crystal, symmetry, system, method, result, measured
Sr3B2Se6, R-3c, -, r²SCAN+rVV10, density 4.33 g/cm³; energy above competing phases 51 meV/atom; cohesive energy 4.49 eV/atom, -
LiAuF4, C2/m, -, "HSE06, on the structure from r²SCAN, of the electrons alone, at long wavelengths", birefringence in HSE06 0.201; refractive index in HSE06 1.564, -
Cu2ZrTeI4, I4, -, r²SCAN+rVV10, density 5.75 g/cm³; cohesive energy 3.33 eV/atom, -
BaInGe, P3m1, -, r²SCAN, formation energy -0.61 eV/atom, -
Na2ThTi3O9, P2_1/c, -, r²SCAN, formation energy -3.24 eV/atom, -
BaHg2O2, C2/m, -, r²SCAN+rVV10, density 7.73 g/cm³; energy above competing phases 57 meV/atom; cohesive energy 3.26 eV/atom, -
Heusler ScPd2In, Fm-3m, "wavelength: 633, thickness: 10", "PBEsol, from the optical spectrum", plasma energy of the free electrons 5.76 eV, -
Nb5W, P-3m1, -, r²SCAN, formation energy -0.01 eV/atom, -
rock-salt LaS, Fm-3m, -, "r²SCAN, at 300 K with vibrations", volume at 300 K with vibrations by r2SCAN 25.78 Å³ per atom, volume 25.08 Å³/atom (diffraction)
LaNi2As2, P4/nmm, -, r²SCAN, plasma energy in r2SCAN 3.67 eV; resistivity at 300 K of a square wire 8 nm wide in r2SCAN 72.4 μΩ cm; phonon-limited resistivity at 77 K by Ziman's formula in r2SCAN 10.81 μΩ cm; rise of the phonon-limited resistivity with temperature at 300 K in r2SCAN 0.342 % per K; Drude lifetime of the electrons at 300 K in r2SCAN 7.5 fs; ratio of the highest to the lowest resistivity by direction in r2SCAN 1.58, -
TaW4, I4/m, -, r²SCAN, formation energy -0.08 eV/atom, -
SrCaGa6, Pmm2, -, r²SCAN+rVV10, "spin polarisation of the current, negative for the minority spin 0.0 %; root-mean-square Fermi velocity 6.76 10⁵ m/s; lowest plasma frequency of any direction 1.75 eV; resistivity times mean free path 24.6 10⁻¹⁶ Ω m²; resistivity times mean free path, along the best axis 16.0 10⁻¹⁶ Ω m²; resistivity times mean free path, along the worst axis 92.9 10⁻¹⁶ Ω m²", -
BaGe3Te4, R-3m, -, r²SCAN+rVV10, formation energy -0.45 eV/atom, -
ThVN3, R3c, -, r²SCAN, volume 11.9 Å³/atom, -
SbTeCl, Pnma, -, r²SCAN+rVV10, magnetic moment 0.00 μB/atom, -
NaNbTe2, R3m, "gap: G0W0, wavelength: 1064, thickness: 500", derived from G0W0 from r²SCAN, calculated band gap by G0W0 0.77 eV, -